crystal; symmetry; case; experiment; method; result
Co₃Rh₅; P6₃/mmc, no. 194; double counting: fixed, bands: r2scan, kelvin: 600; -; r²SCAN+DMFT at 600 K with a fixed double counting, paramagnetic; "PM-state E_gap (DMFT) 0.0 eV; maximum persistent local moment μ_loc (one Cartesian component, paramagnetic DMFT) 0.94 Bohr magnetons; maximum root-mean-square z component of the instantaneous local moment in DMFT 1.71 Bohr magnetons"
Ti₆Co₂AuC₆; Cmme, no. 67; double counting: fixed, bands: pbesol, kelvin: 600; -; PBEsol+DMFT at 600 K with a fixed double counting, paramagnetic; "PM-state E_gap (DMFT) 0.0 eV; mass enhancement m*/m from DFT+DMFT 1.94; γ_DMFT per f.u. 42.8 mJ/(mol K²); maximum persistent local moment μ_loc (one Cartesian component, paramagnetic DMFT) 0.78 Bohr magnetons; maximum root-mean-square z component of the instantaneous local moment in DMFT 1.59 Bohr magnetons"
ZrCrGe; Pnma; double counting: fixed, bands: r2scan, kelvin: 600; -; r²SCAN+DMFT at 600 K with a fixed double counting, paramagnetic; "PM-state E_gap (DMFT) 0.0 eV; DMFT local moment m_loc on long timescales 0.88 Bohr magnetons; DMFT instantaneous local magnetic moment 2.24 Bohr magnetons"
LaYCo₂C₂; P4̄m2, no. 115; double counting: fixed, bands: pbesol, kelvin: 600; -; PBEsol+DMFT at 600 K with a fixed double counting, paramagnetic; "PM-state E_gap (DMFT) 0.0 eV; mass enhancement m*/m from DFT+DMFT 2.39; γ_DMFT per f.u. 44.3 mJ/(mol K²); maximum persistent local moment μ_loc (one Cartesian component, paramagnetic DMFT) 0.71 Bohr magnetons; maximum root-mean-square z component of the instantaneous local moment in DMFT 1.56 Bohr magnetons"
NiPd; R3̄m, no. 166; double counting: fixed, kelvin: 600; -; PBEsol+DMFT at 600 K with a fixed double counting, paramagnetic; "PM-state E_gap (DMFT) 0.0 eV; mass enhancement m*/m from DFT+DMFT 2.60; γ_DMFT per f.u. 36.9 mJ/(mol K²); maximum persistent local moment μ_loc (one Cartesian component, paramagnetic DMFT) 0.60 Bohr magnetons; maximum root-mean-square z component of the instantaneous local moment in DMFT 1.06 Bohr magnetons"
MnCoB₂; Pmc2₁, no. 26; double counting: fixed, bands: r2scan, kelvin: 600; -; r²SCAN+DMFT at 600 K with a fixed double counting, paramagnetic; "PM-state E_gap (DMFT) 0.0 eV; DMFT local moment m_loc on long timescales 0.76 Bohr magnetons; DMFT instantaneous local magnetic moment 2.04 Bohr magnetons"
CoPt₂; Immm, no. 71; double counting: fixed, bands: pbesol, kelvin: 600; -; PBEsol+DMFT at 600 K with a fixed double counting, paramagnetic; "PM-state E_gap (DMFT) 0.0 eV; mass enhancement m*/m from DFT+DMFT 2.50; γ_DMFT per f.u. 44.3 mJ/(mol K²); maximum persistent local moment μ_loc (one Cartesian component, paramagnetic DMFT) 1.40 Bohr magnetons; maximum root-mean-square z component of the instantaneous local moment in DMFT 1.85 Bohr magnetons"
Fe₆Ni₂Al; R3̄, no. 148; double counting: fixed, bands: r2scan, kelvin: 600; -; r²SCAN+DMFT at 600 K with a fixed double counting, paramagnetic; "PM-state E_gap (DMFT) 0.0 eV; maximum persistent local moment μ_loc (one Cartesian component, paramagnetic DMFT) 1.77 Bohr magnetons; maximum root-mean-square z component of the instantaneous local moment in DMFT 2.33 Bohr magnetons"
Nb₃Al₃C; Fd3̄m, no. 227; -; -; r²SCAN+DMFT at 600 K with a fixed double counting, paramagnetic; "PM-state E_gap (DMFT) 0.0 eV; mass enhancement m*/m from DFT+DMFT 1.10; γ_DMFT per f.u. 6.5 mJ/(mol K²); maximum root-mean-square z component of the instantaneous local moment in DMFT 1.70 Bohr magnetons; maximum persistent local moment μ_loc (one Cartesian component, paramagnetic DMFT) 0.00 Bohr magnetons"
bixbyite Ti₂O₃; Ia3̄, no. 206; u: 6.5, double counting: following, bands: pbesol, kelvin: 600; Ti2O3 (corundum, R-3c): band gap = 0.1 eV (approximate, low-temperature insulating phase); PBEsol+DMFT at 600 K with U = 6.5 eV, paramagnetic; "PM-state E_gap (DMFT) 0.6 eV; maximum persistent local moment μ_loc (one Cartesian component, paramagnetic DMFT) 0.96 Bohr magnetons; maximum root-mean-square z component of the instantaneous local moment in DMFT 1.31 Bohr magnetons"
V₃CoNi₂Si₃; P2₁/c, no. 14; -; -; PBEsol+DMFT at 600 K with a fixed double counting, paramagnetic; "PM-state E_gap (DMFT) 0.0 eV; mass enhancement m*/m from DFT+DMFT 1.45; γ_DMFT per f.u. 25.7 mJ/(mol K²); maximum root-mean-square z component of the instantaneous local moment in DMFT 1.97 Bohr magnetons; maximum persistent local moment μ_loc (one Cartesian component, paramagnetic DMFT) 0.47 Bohr magnetons"
FeNi2Al3; P-3m1; double counting: fixed, kelvin: 600; -; r²SCAN+DMFT at 600 K with a fixed double counting, paramagnetic; PM-state E_gap (DMFT) 0.0 eV
Zr₄MnBi₂; I4/mcm, no. 140; double counting: fixed, bands: pbesol, kelvin: 600; -; PBEsol+DMFT at 600 K with a fixed double counting, paramagnetic; "PM-state E_gap (DMFT) 0.0 eV; mass enhancement m*/m from DFT+DMFT 1.30; γ_DMFT per f.u. 27.4 mJ/(mol K²); maximum persistent local moment μ_loc (one Cartesian component, paramagnetic DMFT) 0.78 Bohr magnetons; maximum root-mean-square z component of the instantaneous local moment in DMFT 2.23 Bohr magnetons"
KSrNbVO₆; Fddd, no. 70; double counting: following, bands: pbesol, kelvin: 600; -; PBEsol+DMFT at 600 K, paramagnetic; "PM-state E_gap (DMFT) 0.0 eV; mass enhancement m*/m from DFT+DMFT 1.81; γ_DMFT per f.u. 11.3 mJ/(mol K²); maximum persistent local moment μ_loc (one Cartesian component, paramagnetic DMFT) 0.58 Bohr magnetons; maximum root-mean-square z component of the instantaneous local moment in DMFT 1.58 Bohr magnetons"
Ca₂TiVN₄; P4mm, no. 99; u: 6.1, j: 0.0, double counting: fixed, bands: pbesol, kelvin: 600; -; PBEsol+DMFT at 600 K with U = 6.1 eV, J = 0 eV and a fixed double counting, paramagnetic; "PM-state E_gap (DMFT) 0.0 eV; mass enhancement m*/m from DFT+DMFT 1.84; γ_DMFT per f.u. 16.0 mJ/(mol K²); maximum persistent local moment μ_loc (one Cartesian component, paramagnetic DMFT) 0.51 Bohr magnetons; maximum root-mean-square z component of the instantaneous local moment in DMFT 1.54 Bohr magnetons"
ZrTiZn4; F-43m; double counting: fixed, bands: r2scan, kelvin: 600; -; r²SCAN+DMFT at 600 K with a fixed double counting, paramagnetic; "PM-state E_gap (DMFT) 0.0 eV; maximum persistent local moment μ_loc (one Cartesian component, paramagnetic DMFT) 0.92 Bohr magnetons; maximum root-mean-square z component of the instantaneous local moment in DMFT 1.87 Bohr magnetons"
Mn₃Pt; P4̄m2, no. 115; double counting: fixed, kelvin: 600; Mn3Pt (cubic L1_2, Pm-3m): band gap = 0 eV (metallic, no gap); PBEsol+DMFT at 600 K with a fixed double counting, paramagnetic; "PM-state E_gap (DMFT) 0.0 eV; maximum persistent local moment μ_loc (one Cartesian component, paramagnetic DMFT) 3.70 Bohr magnetons; maximum root-mean-square z component of the instantaneous local moment in DMFT 3.82 Bohr magnetons"
MgFe₃Cu₂Al₄; P4/mmm, no. 123; double counting: fixed, bands: pbesol, kelvin: 600; -; PBEsol+DMFT at 600 K with a fixed double counting, paramagnetic; "PM-state E_gap (DMFT) 0.0 eV; mass enhancement m*/m from DFT+DMFT 1.62; γ_DMFT per f.u. 38.7 mJ/(mol K²); maximum persistent local moment μ_loc (one Cartesian component, paramagnetic DMFT) 0.73 Bohr magnetons; maximum root-mean-square z component of the instantaneous local moment in DMFT 1.77 Bohr magnetons"
Li₂NiN; P3̄m1, no. 164; double counting: fixed, bands: r2scan, kelvin: 600; -; r²SCAN+DMFT at 600 K with a fixed double counting, paramagnetic; "PM-state E_gap (DMFT) 0.0 eV; maximum persistent local moment μ_loc (one Cartesian component, paramagnetic DMFT) 0.21 Bohr magnetons; maximum root-mean-square z component of the instantaneous local moment in DMFT 1.07 Bohr magnetons"
NbCrC2; R-3m; double counting: fixed, bands: pbesol, kelvin: 600; -; PBEsol+DMFT at 600 K with a fixed double counting, paramagnetic; "PM-state E_gap (DMFT) 0.0 eV; mass enhancement m*/m from DFT+DMFT 3.30; γ_DMFT per f.u. 28.4 mJ/(mol K²); maximum persistent local moment μ_loc (one Cartesian component, paramagnetic DMFT) 1.40 Bohr magnetons; maximum root-mean-square z component of the instantaneous local moment in DMFT 2.34 Bohr magnetons"
Nb₂Fe; Pmmm, no. 47; double counting: fixed, bands: pbesol, kelvin: 600; -; PBEsol+DMFT at 600 K with a fixed double counting, paramagnetic; "PM-state E_gap (DMFT) 0.0 eV; mass enhancement m*/m from DFT+DMFT 1.66; γ_DMFT per f.u. 13.3 mJ/(mol K²); maximum persistent local moment μ_loc (one Cartesian component, paramagnetic DMFT) 0.75 Bohr magnetons; maximum root-mean-square z component of the instantaneous local moment in DMFT 1.89 Bohr magnetons"
Mn₂MoSi; Fm3̄m, no. 225; double counting: fixed, bands: r2scan, kelvin: 600; -; r²SCAN+DMFT at 600 K with a fixed double counting, paramagnetic; "PM-state E_gap (DMFT) 0.0 eV; mass enhancement m*/m from DFT+DMFT 1.20; γ_DMFT per f.u. 4.4 mJ/(mol K²); maximum persistent local moment μ_loc (one Cartesian component, paramagnetic DMFT) 0.10 Bohr magnetons; maximum root-mean-square z component of the instantaneous local moment in DMFT 1.74 Bohr magnetons"
MnAlSi; I4mm, no. 107; double counting: fixed, bands: r2scan, kelvin: 600; -; r²SCAN+DMFT at 600 K with a fixed double counting, paramagnetic; "PM-state E_gap (DMFT) 0.0 eV; maximum persistent local moment μ_loc (one Cartesian component, paramagnetic DMFT) 0.52 Bohr magnetons; maximum root-mean-square z component of the instantaneous local moment in DMFT 1.78 Bohr magnetons"
Sc₂MnCo₃; P6₃/mmc, no. 194; double counting: fixed, bands: pbesol, kelvin: 600; -; PBEsol+DMFT at 600 K with a fixed double counting, paramagnetic; "PM-state E_gap (DMFT) 0.0 eV; mass enhancement m*/m from DFT+DMFT 2.19; γ_DMFT per f.u. 51.5 mJ/(mol K²); maximum persistent local moment μ_loc (one Cartesian component, paramagnetic DMFT) 1.70 Bohr magnetons; maximum root-mean-square z component of the instantaneous local moment in DMFT 2.56 Bohr magnetons"
MoFeBe; Imma; double counting: fixed, bands: r2scan, kelvin: 600; -; r²SCAN+DMFT at 600 K with a fixed double counting, paramagnetic; "PM-state E_gap (DMFT) 0.0 eV; maximum persistent local moment μ_loc (one Cartesian component, paramagnetic DMFT) 0.89 Bohr magnetons; maximum root-mean-square z component of the instantaneous local moment in DMFT 1.91 Bohr magnetons"
V₃Fe₂C₂; I4/mmm, no. 139; double counting: fixed, bands: pbesol, kelvin: 600; -; PBEsol+DMFT at 600 K with a fixed double counting, paramagnetic; "PM-state E_gap (DMFT) 0.0 eV; mass enhancement m*/m from DFT+DMFT 1.80; γ_DMFT per f.u. 29.6 mJ/(mol K²); maximum persistent local moment μ_loc (one Cartesian component, paramagnetic DMFT) 0.53 Bohr magnetons; maximum root-mean-square z component of the instantaneous local moment in DMFT 1.83 Bohr magnetons"
Fe₄RhPd; P3m1, no. 156; double counting: fixed, bands: r2scan, kelvin: 600; -; r²SCAN+DMFT at 600 K with a fixed double counting, paramagnetic; "PM-state E_gap (DMFT) 0.0 eV; maximum persistent local moment μ_loc (one Cartesian component, paramagnetic DMFT) 2.63 Bohr magnetons; maximum root-mean-square z component of the instantaneous local moment in DMFT 2.83 Bohr magnetons"
LaCo4Ge6; I-42m; -; -; PBEsol+DMFT at 600 K with a fixed double counting, paramagnetic; "PM-state E_gap (DMFT) 0.0 eV; mass enhancement m*/m from DFT+DMFT 1.23; γ_DMFT per f.u. 14.4 mJ/(mol K²); maximum root-mean-square z component of the instantaneous local moment in DMFT 1.37 Bohr magnetons; maximum persistent local moment μ_loc (one Cartesian component, paramagnetic DMFT) 0.09 Bohr magnetons"
CsFeMoO₅; Pnma, no. 62; double counting: following, kelvin: 600; -; r²SCAN+DMFT at 600 K, paramagnetic; "PM-state E_gap (DMFT) 2.5 eV; maximum persistent local moment μ_loc (one Cartesian component, paramagnetic DMFT) 4.60 Bohr magnetons; maximum root-mean-square z component of the instantaneous local moment in DMFT 4.64 Bohr magnetons"
MnAl₄; Cmcm, no. 63; double counting: fixed, bands: r2scan, kelvin: 600; -; r²SCAN+DMFT at 600 K with a fixed double counting, paramagnetic; "PM-state E_gap (DMFT) 0.0 eV; mass enhancement m*/m from DFT+DMFT 1.35; γ_DMFT per f.u. 7.5 mJ/(mol K²); DMFT local moment m_loc on long timescales 0.53 Bohr magnetons; maximum root-mean-square z component of the instantaneous local moment in DMFT 1.98 Bohr magnetons"
Ti₄Mn₂O; Fd3̄m, no. 227; j: 0.95, double counting: fixed, bands: pbesol, kelvin: 600; -; PBEsol+DMFT at 600 K with J = 0.95 eV and a fixed double counting, paramagnetic; "PM-state E_gap (DMFT) 0.0 eV; mass enhancement m*/m from DFT+DMFT 1.75; γ_DMFT per f.u. 19.2 mJ/(mol K²); maximum persistent local moment μ_loc (one Cartesian component, paramagnetic DMFT) 1.14 Bohr magnetons; maximum root-mean-square z component of the instantaneous local moment in DMFT 2.55 Bohr magnetons"
Co₄RhPt₃; R3̄m, no. 166; -; -; r²SCAN+DMFT at 600 K with a fixed double counting, paramagnetic; "PM-state E_gap (DMFT) 0.0 eV; maximum root-mean-square z component of the instantaneous local moment in DMFT 1.71 Bohr magnetons; maximum persistent local moment μ_loc (one Cartesian component, paramagnetic DMFT) 1.06 Bohr magnetons"